First-principles data

Q: What does LDA give for Sc<sub>5</sub>Pb<sub>3</sub> [P6<sub>3</sub>/mcm, no. 193]?
A: The mean atomic volume is 23 Å³ per atom.
Measurements on it find a volume of 23.90 Å³/atom (diffraction).

Task: estimate the SCAN result for Be [P6<sub>3</sub>/mmc, no. 194].
Answer: bulk modulus B<sub>0</sub> 125 GPa
In experiments on it, the bulk modulus is 109 GPa (298 K).

Task: estimate the SCAN result for Cs<sub>2</sub>SnP<sub>2</sub>Se<sub>6</sub> [P2<sub>1</sub>/c, no. 14].
Answer: ΔH<sub>f</sub> -0.7 eV/atom

Task: estimate the PBE result for GdPt [Pnma, no. 62].
Answer: magnetization M 3.6 μB/atom
In the lab, it shows a net moment of 3.35 μB/atom (at 4.2 K, from the spontaneous magnetisation).

Q: What does BLYP give for α-Li<sub>2</sub>IrO<sub>3</sub>?
A: The ΔH<sub>f</sub> is -1.5 eV/atom.

Task: estimate the vdW-DF-cx result for In<sub>2</sub>Te<sub>3</sub> [Imm2, no. 44].
Answer: ΔH<sub>f</sub> -0.2 eV/atom
In the lab, In2Te3 (F-43m) shows a formation enthalpy of -191.6 kJ/mol, or -0.3972 eV/atom (298.15 K).

Q: What does revTPSS give for KI [Fm-3m]?
A: The isotropic shear modulus is 5.64 GPa, the aggregate Young's modulus is 14.3 GPa, the Poisson coefficient ν in the isotropic approximation is 0.266, the C11 is 24.3 GPa, the C12 is 3.1 GPa and the C13 is 3.1 GPa.
Measurements on KI (Fm-3m) find a shear modulus of 6.21 GPa, a Young's modulus of 15 GPa (polycrystal, 298 K), a Poisson's ratio of 0.29 (NaCl structure, polycrystal, 298 K, Voigt-Reuss-Hill average of single-crystal constants, from single-crystal elastic constants), a C11 of 26.7 GPa (single crystal, 293 K, ultrasonic) and a C12 of 4.3 GPa (cubic, single crystal, 298 K).

Q: What does r2SCANh give for AlB2-type UB<sub>2</sub>?
A: The U spin moment is 1.12 μ_B.

Q: What does mTASK give for stolzite (PbWO<sub>4</sub>) (on the r2SCAN structure)?
A: The calculated smallest valence-to-conduction band separation at the same k-point is 4.56 eV.
Experiment gives it a band gap of 3.9 eV (scheelite).

Q: What does rVV10 give for Bi2Mo2O9 [P21/c]?
A: The ΔH<sub>f</sub> is -1.9 eV/atom.

Q: What does HSE06 with spin-orbit coupling give for HgCdSBr [Cmmm, no. 65] (on the r2SCAN+rVV10 structure)?
A: The calculated E<sub>gap</sub> is 0.0 eV.
In the lab, HgCdSBr (orthorhombic) shows a band gap of 2.41 eV.

Q: What does HSE06 give for spinel CdCr<sub>2</sub>Se<sub>4</sub>?
A: The high-frequency dielectric constant ε<sub>∞</sub> is 8.77.
As measured, CdCr2Se4 (Fd-3m) has an electronic permittivity of 9 (spinel, 300 K).